{"compound": "cubic AlNb6Sb (210)", "space_group": "#200", "method": "GGA-PBEsol", "surface energy per unit area [J/m2]": 2.25}
{"compound": "Ba2YAlO5", "space_group": "P21/c", "method": "r2SCAN meta-GGA", "volume per atom [Å3/atom]": 16.1}
{"compound": "La2MgHfO6", "space_group": "P21/c", "method": "HSE06 hybrid DFT", "calculated min. direct gap [eV]": 6.18}
{"compound": "orthorhombic Sc4YO", "space_group": "#63", "method": "r2SCAN meta-GGA", "calculated energy gap [eV]": 0.00}
{"compound": "Hg3V2O6", "space_group": "P21/c", "method": "r2SCAN meta-GGA", "volumetric mass density [g/cc]": 7.68, "E_hull (compound itself excluded from the hull) [meV/atom]": 3, "cohesive energy per atom [eV/atom]": 4.23}
{"compound": "tri-alpha-PbO2-type Ta2ZnO6 (010)", "method": "r2SCAN meta-GGA", "surface energy per unit area [J/m2]": 1.28}
{"compound": "rhombohedral CuPd2Li3H9", "space_group": "#166", "method": "r2SCAN meta-GGA", "B0 [GPa]": 50}
{"compound": "monoclinic MgLi3GeP3", "space_group": "#9", "system": "bands: hse06, direction: fastest, kelvin: 300, field: 100, length: 50", "method": "ensemble Monte Carlo (on r²SCAN's valleys corrected by HSE06)", "remark": "with couplings borrowed from higher states, still rising where the simulation ends", "electron peak velocity v_peak [10⁷ cm/s]": 1.63}
{"compound": "tetragonal AlRuRe", "space_group": "#99", "method": "GGA-PBEsol", "total magnetic moment per atom [μB per atom]": 0.00}
{"compound": "D03 Mn3Si", "method": "phonons alone in PBEsol, with the spins held in order, at 300 K", "mean free path of conduction electrons at room temperature limited by lattice vibrations alone [nm]": 10.1, "electron-phonon resistivity ρe-ph at room temperature [μΩ·cm]": 40.12, "experimental value": "resistivity = 160 μΩ cm (single crystal, 300 K, four-probe)"}
{"compound": "ScHfOs2", "space_group": "Fm-3m", "method": "r2SCAN meta-GGA", "ρ(300 K) for 8 nm × 8 nm wire from r2SCAN [μΩ·cm]": 14.8}
{"compound": "tetragonal MgGeN2 (001)", "space_group": "#122", "method": "r2SCAN meta-GGA", "remark": "may be polar", "surface energy per unit area [J/m2]": 2.61}